{"formula": "CsYTeSe", "sg": "R3m", "xc": "TASK", "theoretical band gap [eV]": 2.7}
{"formula": "LiAlS2", "sg": "I-42d", "xc": "HSE06", "theoretical band gap [eV]": 4.6}
{"formula": "AlGaN₂", "sg": "P2/m", "xc": "HISS", "theoretical band gap [eV]": 3.8}
{"formula": "Pb₄SSe₂Te", "sg": "P2/m", "case": "+0.8% biaxial strain in the (001) plane", "xc": "HISS+SOC", "remark": "doubtful: the gap is so narrow that the bands may be crossed or inverted", "theoretical band gap [eV]": 0.1}
{"formula": "AsP₃", "sg": "R3", "xc": "HSE06", "theoretical band gap [eV]": 1.8}
{"formula": "ZnHg₂MgTe₂S₂", "sg": "Fmm2", "xc": "DD-r²SCANH", "theoretical band gap [eV]": 1.1}
{"formula": "PtSr₂Se", "sg": "R3̄m", "case": "on the lattice of Ba2PtSe", "xc": "GW (G0W0 from r²SCAN)", "theoretical band gap [eV]": 1.9}
{"formula": "W₄La₂SiGe₃C₂", "sg": "I4mm", "case": "+1.6% uniaxial strain along [110], other dimensions held", "xc": "revTPSS", "theoretical band gap [eV]": 0.0}
{"formula": "KICl", "sg": "Cm", "xc": "HSE06", "theoretical band gap [eV]": 3.0}
{"formula": "zinc gallate spinel", "case": "at 6 GPa", "xc": "revPBE0", "theoretical band gap [eV]": 5.3}
{"formula": "Cd6Te5Se", "sg": "Cm", "xc": "HSE06", "theoretical band gap [eV]": 1.4}
{"formula": "RhNb", "sg": "Pm3̄m", "observed": "RhNb (L1_0, P4/mmm): band gap = 0 eV (a metal, no gap)", "xc": "HSE06", "theoretical band gap [eV]": 0.0}
{"formula": "GeSi₄", "sg": "I4̄m2", "case": "at 1.5 GPa", "observed": "Si0.8Ge0.2 (alloy, amorphous): optical gap = 1.62 eV (film, hydrogenated (a-Si1-xGex:H), glow discharge)", "xc": "HSE06", "theoretical band gap [eV]": 1.0}
{"formula": "TiAgCuFr₂S₄", "sg": "C222", "xc": "TM", "theoretical band gap [eV]": 1.5}
{"formula": "Ca3WO6", "sg": "C2/m", "observed": "Ca3WO6 (P21/c): band gap = 3.6 eV (powder, diffuse reflectance)", "xc": "HSEsol", "theoretical band gap [eV]": 4.7}
{"formula": "HgPbS2", "sg": "P-4m2", "case": "at 2 GPa", "xc": "HSE06", "theoretical band gap [eV]": 1.2}